Within HSE, the (100) surface of monoclinic Ag2GaInSe2Te2 in No. 5 (9.3 Å film) (remark: doubtful: the cells may differ in a second way, such as a distortion that only some of them made, so their differences needn't come from the stated change) is found to have a surface energy of 0.39 J/m².
A Li substitutional on vanadium (Li_{V}) in scheelite-type O4ScV (1 in 10) was studied in r2SCAN+D3(BJ)-ATM, where its calculated widest gap near the Fermi level equals 1.483 eV and its calculated gap between filled and empty levels equals 1.483 eV. In experiments on undoped O4ScV (I41/amd), the optical gap is 3.49 eV (77 K, lowest band of the luminescence excitation spectrum).